{"compound": "RuFeP₄", "space_group": "P2/m", "method": "SevenNet-0 (machine-learned potential)", "ΔH_f [eV per atom]": -0.57}
{"compound": "CoCu₅Al₄", "space_group": "C2/m", "system": "(010)-oriented surface, 7.9 Å slab", "method": "DFT-HSE06", "density of states N(E) averaged over approximately E_F ± 0.2 eV [states/eV per atom]": 0.292, "maximum atom-resolved spin moment [μB]": 1.991}
{"compound": "InGaTe₃", "space_group": "Cc", "system": "(010)-oriented surface, 19.2 Å slab", "method": "DFT-r2SCAN", "calculated bandgap energy [eV]": 1.21}
{"compound": "geikielite (MgTiO3)", "space_group": "R-3", "experiment": "volume = 10.25 Å³/atom (diffraction)", "method": "DFT-r2SCAN", "cell volume per atom [Å³ per atom]": 10.2}
{"compound": "CdGaAsS", "space_group": "R3m", "system": "(11-20)-oriented surface, 4.0 Å slab", "method": "DFT-PBEsol", "ionisation energy [eV]": 5.69}
{"compound": "Cu₃Si", "space_group": "P6₃/mmc", "method": "SevenNet-0 (machine-learned potential)", "cell volume per atom [Å³ per atom]": 12.0}
{"compound": "K₂CuIrH₆", "space_group": "P-3m1", "system": "neutral copper vacancy, 60 atoms/cell", "method": "DFT-PBEsol", "calculated widest gap in the density of states around E_F [eV]": 1.920, "calculated gap between the highest occupied and lowest unoccupied levels [eV]": 0.000}
{"compound": "TaMoSi", "space_group": "Ima2", "system": "(010) surface, 6.0 Å film", "method": "HISS", "remark": "doubtful: it includes the strain energy of another functional's geometry", "E_surf [J m-2]": 3.43}
{"compound": "Nb6SnS8", "space_group": "P-3", "system": "neutral S vacancy (6-fold site), 30-atom cell, from the pure elements", "method": "DFT-PBEsol", "E_form [eV]": 3.30}
{"compound": "MgYRh", "space_group": "P-62m", "system": "(10-10)-oriented surface, 18.8 Å slab", "method": "DFT-PBEsol", "work function φ [eV]": 3.08}
{"compound": "Ta₂RuCo₅", "space_group": "Cmmm", "system": "substitutional zirconium impurity at the tantalum site, 1-in-8 replacement", "method": "DFT-PBEsol", "density of states N(E) averaged over approximately E_F ± 0.4 eV [states/eV per atom]": 1.139}
{"compound": "Au₂AgTe₄", "space_group": "C2/c", "system": "neutral silver vacancy, 28 atoms/cell", "method": "HISS", "density of states N(E) averaged over approximately E_F ± 0.4 eV [states/eV per atom]": 0.379}
{"compound": "MnAg3Se4", "space_group": "I-42m", "system": "Fe substituting for Mn, 1 in 4", "method": "DFT-r2SCAN", "ΔE_sub [eV]": 0.59}
{"compound": "Ga₄P₂AsSb", "space_group": "Pm", "system": "substitutional tin impurity at the arsenic site, 1-in-4 replacement", "method": "r2SCAN+D3(BJ)+SOC", "remark": "doubtful", "ΔE_sub [eV]": 1.52}
{"compound": "PdAg2F6", "space_group": "P-31m", "system": "neutral Pd-on-Ag antisite, 27-atom cell", "method": "HISS", "calculated widest gap in the density of states around E_F [eV]": 1.401, "calculated gap between the highest occupied and lowest unoccupied levels [eV]": 0.000, "net spin magnetization integrated over the cell [μB]": 1, "maximum atom-resolved spin moment [μB]": 1.580}
{"compound": "Sr₂HfBiO₆", "space_group": "C2/m", "method": "DFT-r2SCAN", "ΔH_f [eV per atom]": -2.82}
{"compound": "LaY₃Hf₄O₁₄", "space_group": "R-3m", "method": "DFT-r2SCAN", "ΔH_f [eV per atom]": -3.94}
{"compound": "K₄Pt₂TeSe₃", "space_group": "Cm", "method": "PBE0", "calculated bandgap energy [eV]": 2.56}
{"compound": "TiTa₈", "space_group": "I4/mmm", "system": "(100)-oriented surface, 14.7 Å slab", "method": "r2SCAN+SOC", "remark": "doubtful: it includes the strain energy of another functional's geometry", "E_surf [J m-2]": 2.71}
{"compound": "TbNi₂B₂C", "space_group": "I4/mmm", "system": "(100)-oriented surface, 5.2 Å slab", "method": "DFT-HSE06", "remark": "doubtful: it includes the strain energy of another functional's geometry", "E_surf [J m-2]": 2.28}
{"compound": "Y₂Pd₄Ga₃Ge", "space_group": "P-4m2", "system": "neutral antisite palladium on the gallium sublattice (4-fold site), 30-atom supercell, elemental reference states", "method": "DFT-HSE06", "remark": "doubtful: it includes the strain energy of another functional's geometry", "E_form [eV]": 0.35}
{"compound": "ZrCrMo₅P₄", "space_group": "Amm2", "method": "AM05", "remark": "doubtful: it includes the strain energy of another functional's geometry", "ΔH_f [eV per atom]": -0.66}
{"compound": "LiFeC₂O₆", "space_group": "R-3", "system": "substitutional phosphorus impurity at the oxygen site, 1-in-24 replacement", "method": "DD-PBE0", "remark": "not the ground state", "calculated gap between the highest occupied and lowest unoccupied levels [eV]": 0.965, "net spin magnetization integrated over the cell [μB]": 17, "maximum atom-resolved spin moment [μB]": 4.175}
{"compound": "Ba₃CaGa₃", "space_group": "P6₃/mmc", "system": "neutral calcium vacancy, 42-atom supercell, elemental reference states", "method": "DFT-HSE06", "remark": "doubtful: it includes the strain energy of another functional's geometry", "E_form [eV]": 0.29}
{"compound": "Zr₂VS₄Te₂", "space_group": "Cm", "system": "sheet, layer number N = 1", "method": "HSE06+D3(BJ)", "remark": "doubtful", "work function φ [eV]": 5.99}
{"compound": "Ag₃VSe₄", "space_group": "P-43m", "method": "DFT-PBEsol", "reciprocal of the direction-averaged inverse hole effective mass [m_0]": 0.564, "highest Γ-point phonon frequency of the simulation cell [cm-1]": 303.0}
{"compound": "RhCo₂Pt", "space_group": "I-4m2", "method": "r2SCAN-L", "remark": "doubtful: it includes the strain energy of another functional's geometry", "ΔH_f [eV per atom]": 0.00}
{"compound": "Zr2TiVN4", "space_group": "R3m", "system": "(11-20) surface, 6.2 Å film", "method": "DFT-HSE06", "density of states N(E) averaged over approximately E_F ± 0.2 eV [states/eV per atom]": 0.330}
{"compound": "Ag₇Cu₂In₃", "space_group": "Pm", "system": "substitutional cadmium impurity at the indium site (12-fold site), 1-in-9 replacement", "method": "DFT-PBEsol", "ΔE_sub [eV]": 0.04}
{"compound": "MoCo₃Si₅", "space_group": "P3m1", "system": "(11-20)-oriented surface, 7.5 Å slab", "method": "DFT-r2SCAN", "remark": "doubtful: the k-mesh, or the interpolation on it, may be too coarse", "work function φ [eV]": 4.87}
{"compound": "Sn2GeSi2", "space_group": "C2/m", "method": "DFT-HSE06", "calculated gap between the highest occupied and lowest unoccupied levels [eV]": 0.154}
{"compound": "In₇P₃As₄", "space_group": "R3m", "system": "neutral phosphorus vacancy (site 1 of 3), 42-atom supercell, elemental reference states", "method": "DFT-HSE06", "remark": "doubtful: it includes the strain energy of another functional's geometry", "E_form [eV]": 3.05}